Calculated properties

monoclinic VNbO$_{5}$ (space group No. 8), 4 GPa by PBEsol -> a 12.24 Å, cell parameter along the b axis 3.674 Å, unit-cell parameter c 3.918 Å, D$_{calc}$ 4.221 g/cm^3, avg. NN distance r$_{NN}$ 1.766 Å, shortest center-to-vertex distance in the O coordination polyhedron 1.605 Å
CSi2 (space group Cm) by PBEsol -> C-site bond length averaged over the 4 nearest neighbours 1.913 Å
trigonal Cd$_{2}$AsCl (space group No. 156) by LDA (remark: doubtful) -> G$_{H}$ 9.74 GPa, Young's modulus E in the Hill approximation 26.88 GPa, elastic modulus C$_{11}$ 72.24 GPa, elastic modulus C$_{12}$ 48.21 GPa, elastic modulus C$_{13}$ 24.45 GPa, elastic modulus C$_{33}$ 35.17 GPa
indium antimonide, +2% (001) biaxial strain by PBEsol (remark: doubtful: differences from other cells or methods may come from unequal k-meshes, smearings or other settings; without LO-TO splitting) -> top zone-centre optical mode 170 cm-1 [experimental value: unstrained InSb (zinc blende, F-43m): highest zone-centre phonon 180 cm⁻¹ (Raman spectroscopy)]
4H-SiC (space group P63mc), +1% uniaxial strain along [11-20] by PBEsol -> lowest Γ-point phonon frequency excluding acoustic modes (imaginary reported as negative) 187.2 cm-1
monoclinic Zn$_{2}$CdMgTe$_{4}$ (space group No. 8) by PBE+D3(BJ) -> heat of formation -0.55 eV/atom
rhombohedral FeCdOS (space group No. 160), lattice fixed to that of MnFeOS by PBEsol (remark: doubtful) -> avg. NN distance r$_{NN}$ 2.150 Å, Cd-site bond length averaged over the 3 nearest neighbours 2.240 Å
6H-GeC (space group P63mc), started as P63mc by LDA -> heat of formation 0.42 eV/atom
rhombohedral ordered Sc$_{0.5}$In$_{0.5}$N (space group No. 166), uniaxial ε_[0001] = +1.5%, ε$_{⊥}$ = 0 by GW (G0W0@PBE) -> theoretical lowest direct bandgap 2.838 eV
hexagonal Co$_{4}$ErSi (space group No. 187) by MACE-MPA-0 (machine-learned potential) -> elastic modulus C$_{44}$ 70.69 GPa, Poisson's ratio (Voigt–Reuss–Hill average) 0.328, v$_{L}$ (polycrystal) 5.246 km/s, transverse sound velocity v$_{t}$ of the polycrystalline aggregate 2.655 km/s, θ$_{D}$ from the mean sound velocity 370.8 K
hexagonal ZrTaN$_{2}$ (space group No. 174) by RPBE (remark: doubtful: it includes the strain energy of another functional's geometry) -> heat of formation -1.19 eV/atom
monoclinic ordered Hf$_{0.5}$Zr$_{0.5}$N (space group No. 12) by MACE-MPA-0 (machine-learned potential) -> lowest Γ-point phonon frequency excluding acoustic modes (imaginary reported as negative) 91.78 cm-1
W2S3Se, sheet by HSE06 -> theoretical lowest direct bandgap 2.262 eV
orthorhombic TiZrSrBaO$_{6}$ (space group No. 25) by SevenNet-l3i5 (machine-learned potential) -> G$_{H}$ 71.72 GPa, Young's modulus E in the Hill approximation 181.7 GPa, Poisson's ratio (Voigt–Reuss–Hill average) 0.267, v$_{L}$ (polycrystal) 6.447 km/s, transverse sound velocity v$_{t}$ of the polycrystalline aggregate 3.636 km/s, θ$_{D}$ from the mean sound velocity 498.7 K
hcp Ru (space group P63/mmc), -3.6% biaxial strain in the (11-20) plane by LDA -> atomic volume 12.5 Å^3/atom [experimental value: unstrained Ru (P63/mmc): volume 13.55 Å³/atom (diffraction)]
monoclinic SnSi$_{2}$O$_{6}$ (space group No. 5), 9 GPa by PBE -> distance from Si to its farthest first-shell neighbor 1.645 Å, (V − V$_{0}$)/V$_{0}$ -19.02 %
zinc-blende gallium nitride (space group No. 216) by PBE -> theoretical lowest direct bandgap 2.005 eV [experimental value: band gap 3.3 eV (zincblende, 0 K)]
NiCu2Al (space group P2/m), +1% biaxial strain in the (001) plane by PBE (remark: doubtful) -> mean biaxial stress (tension positive) 2.924 GPa
rhombohedral MoZrN$_{2}$ (space group No. 166), +1.5% (0001) biaxial strain, out-of-plane dimension fixed by PET-MAD-S 1.6 (machine-learned potential) -> strain energy per atom 8.343 meV per atom, mean biaxial stress (tension positive) 7.779 GPa
rhombohedral TaGe$_{2}$Sb (space group No. 160) by MACE-MPA-0 (machine-learned potential) (remark: doubtful: it relaxed to a cell whose proportions differ from the given one's by over 8%; without LO-TO splitting) -> top zone-centre optical mode 178 cm-1
TaMo2 (space group I4/mmm) by EAM (force field) -> atomic volume 16.3 Å^3/atom
tetragonal Ni$_{5}$PtFeMn (space group No. 123) by MACE-MPA-0 (machine-learned potential) -> incompressibility 198 GPa
trigonal ordered ZnSe$_{0.5}$S$_{0.5}$ (space group No. 156) by PBE -> electron effective mass m* 0.13 m_e
CrI2 (space group P21) by SCAN -> maximum spin magnetic moment on a single atom 3.798 μB [experimental value: CrI2 (Cmc21): ordered moment 2.95 μB (for Cr, 8 K, time-of-flight neutron powder diffraction)]